DFT results

| Compound | Space group | System | experiment | Method | Result |
|---|---|---|---|---|---|
| WSiGe(0001) surface | P3212 | slab thickness = 8.9 Å | - | GGA-PBEsol | mean nearest-neighbour distance 2.499 Å; film thickness (nucleus to nucleus) 7.115 Å; shortest nearest-neighbor distance 2.416 Å |
| ordered In0.5Ga0.5Te | Pm | 2D form, layer count 1 | - | PBE+D3 | ionization potential (IP) 5.41 eV |
| Ga4AlP5 | R3m | (11-20) surface, 7.6 Å film | - | revPBE | ionization potential (IP) 5.20 eV |
| beta-cobalt monoaluminide(110) surface | - | slab thickness = 12.0 Å | bulk CoAl (Pm-3m): band gap = 0 eV (metallic, no gap) | vdW-DF-cx | calculated band gap 0.00 eV |
| TiHf2S6 | C2/m | 2D form, layer count 1 | - | LDA | electron affinity 5.82 eV |
| NaLiLa2Ti4O12 | I4/mmm | - | - | GGA-PBEsol | atomic volume 11.5 Å3/atom |
| LaNiSi | I41md | - | - | r²SCAN | atomic volume 20.4 Å3/atom |
| MnSb2F12 | P-1 | - | a = 5.173, b = 5.549, c = 8.882 Å (single crystal, single-crystal X-ray diffraction, on the paper's own axes) | r2SCAN+rVV10 | cell length a 4.986 Å; b 5.486 Å; c lattice constant 8.543 Å; D_calc 4.395 g/cm^3; mean nearest-neighbour distance 1.910 Å; average interlayer distance d 8.150 Å |
| In5GaN6 | P3m1 | neutral N vacancy (site 3 of 6), 36-atom cell | - | GGA-PBE | mean outward NN displacement Δr around the defect -0.066 Å; displacement d_max of the most displaced host atom 0.091 Å |
| Mo3Nb2 | C2/m | - | - | GGA-PBEsol | D(E) averaged from about 0.2 eV below to about 0.2 eV above EF 0.539 states/eV per atom; arithmetic mean of the Voigt and Reuss shear moduli 97.26 GPa; Young's modulus (Voigt–Reuss–Hill average) 257.3 GPa; isotropic Poisson ratio (VRH) 0.323; longitudinal wave velocity of the polycrystalline aggregate 6.162 km/s; polycrystalline transverse sound velocity 3.154 km/s |
| ordered MoS0.5Se1.5 | P3m1 | Br(S), substituted fraction x = 1/4 | - | optB88-vdW | calculated widest band gap in the vicinity of the Fermi level 0.523 eV; calculated ε(lowest unoccupied) − ε(highest occupied) 0.000 eV |
| Cs2AgSbCl6 double perovskite | Fm-3m | - | - | HSE06@PBE | calculated band gap 2.18 eV |
| Al2GaP2As(010) surface | Imm2 | slab thickness = 5.9 Å | - | r2SCAN+D3(BJ) | ionization potential (IP) 5.65 eV |
| O1-lithium titanium disulfide(10-10) surface | - | slab thickness = 8.8 Å | - | GGA-PBEsol | E_vac − EF 4.77 eV |
| In2NCl | Pmn21 | 2D form, layer count 1 | - | LDA | ionization potential (IP) 5.87 eV |
| YRu2Si2 | I4/mmm | - | - | GGA-PBEsol | D(E) averaged from about 0.4 eV below to about 0.4 eV above EF 0.517 states/eV per atom |